Computed values

We ran r²SCAN on aluminum vanadium sulfide (AlV2S4) (I-4m2) and found that its V/N is 18.1 Å³ per atom.

When Cs5Co2F12 (P2/m) is calculated with r2SCAN+U, the maximum on-site magnetic moment is 3.12 Bohr magnetons and the μ_0M_s is 0.15 T.

When sodium niobium selenide (Na3NbSe4) (P-42_1c) is calculated with GGA-PBE, the computed energy band gap is 1.31 eV.

When potassium iron chloride (KFeCl4) (P-1) is calculated with r2SCAN+U+rVV10, the V/N is 28.2 Å³ per atom. Measurements on KFeCl4 (P21) find a volume of 29.37 Å³/atom (293 K, diffraction).

When chromium beryllium boride (Cr2BeB2) (Immm) is calculated with r²SCAN, the magnetic moment per atom is 0.00 μB/atom.

When calcium bismuth fluoride (CaBiF7) (Imma) is calculated with HSE, the magnetic moment per atom is 0.00 μB/atom.

When LiMoF4 (P2/c) is calculated with r2SCAN+U, the computed direct gap Eg^dir is 4.75 eV.

When CsCoCl4 (I41/a) is calculated with r2SCAN+U, the maximum on-site magnetic moment is 2.87 Bohr magnetons, the μ_0M_s is 0.00 T and the E(lowest non-FM order) − E(FM) is -4 meV per magnetic atom.

We ran r2SCAN+rVV10 on PdICl (Pc) and found that its V/N is 27.1 Å³ per atom.

We ran r²SCAN on CsClO4 (Pnma) and found that its computed direct gap Eg^dir is 6.59 eV.

We ran HSE on Cs2CuAs (Cmcm) and found that its computed direct gap Eg^dir is 1.77 eV.

When SeO2 (Ama2) is calculated with r2SCAN+rVV10, the crystallographic density Dx is 4.42 g cm⁻³, the energy relative to competing phases is 7 meV per atom and the atomisation energy per atom is 3.55 eV/atom. Experiment gives SeO2 (downeyite, P42/mbc) a density of 4.161 g/cm³ (X-ray).

We ran r2SCAN+rVV10 on Li2HgSBr2 (Cmc21) and found that its V/N is 25.1 Å³ per atom.

When K2CoO2 (Pnma) is calculated with r2SCAN+rVV10, the V/N is 18.5 Å³ per atom.

When lithium ruthenium boride (LiRuB) (Fddd) is calculated with r²SCAN, the E_form is -0.26 eV/atom.

We ran the Hubbard-I limit (on PBEsol, with multiplets scaled to measurement) on the Ce-Mg-Ga compound CeMgGa (P-62m) and found that its valence of the f ion in the Hubbard-I limit is 3 and its energy to transfer an electron from the valence band to the f shell (Hubbard-I) is 3.7 eV.

When lithium cobalt fluoride (Li2Co3F12) (P1) is calculated with r2SCAN+U, the crystallographic density Dx is 3.90 g cm⁻³ and the energy relative to competing phases is 41 meV per atom.

When barium zirconium fluoride (BaZrF6) (Cmme) is calculated with HSE, the computed direct gap Eg^dir is 8.87 eV, the crystallographic density Dx is 4.69 g cm⁻³ and the energy relative to competing phases is -4 meV per atom.

We ran HSE on SnIF (Pnma) and found that its computed direct gap Eg^dir is 2.57 eV.

We ran HSE on RbTlSbF5 (Cm) and found that its computed energy band gap is 4.93 eV.

We ran r²SCAN on Ag3B5O9 (P212121) and found that its crystallographic density Dx is 4.96 g cm⁻³, its energy relative to competing phases is -7 meV per atom and its atomisation energy per atom is 5.79 eV/atom.

When titanium vanadium phosphide (Ti3V2P3) (P6_3/mcm) is calculated with GGA-PBE, the computed energy band gap is 0.00 eV.

When rubidium cobalt oxide (RbCoO2) (I-42d) is calculated with r2SCAN+rVV10, the energy relative to competing phases is 12 meV per atom.

When sodium bismuth magnesium oxide (Na3BiMg2O6) (C2/m) is calculated with r²SCAN, the bulk modulus B is 100 GPa.